Calculated properties

| Crystal | Symmetry | Method | Cell volume per atom [A^3/atom] | measured |
|---|---|---|---|---|
| TiReB | P-62m | r2SCAN | 12.0 | - |
| pyrochlore yttrium dititanate | Fd-3m | PBE0 | 11.6 | volume = 11.70 Å³/atom (293 K, diffraction) |
| RbScO<sub>2</sub> | R-3m | r2SCAN | 14.7 | RbScO2 (P63/mmc): volume = 14.63 Å³/atom (diffraction) |
| Ca<sub>2</sub>GaSeBr<sub>5</sub> | P3m1 | r2SCAN+rVV10 | 30.3 | - |
| ThRu2Zn2 | I4/mmm | r2SCAN | 18.3 | - |
| CaPd<sub>3</sub>B | Pm-3m | r2SCAN | 15.6 | - |
| hafnium(IV) selenide | R-3m | HSE06+D3 | 24.4 | - |
| ZrO2 | Pnma | r2SCAN | 11.9 | ZrO2 (P21/c): volume = 11.88 Å³/atom (diffraction) |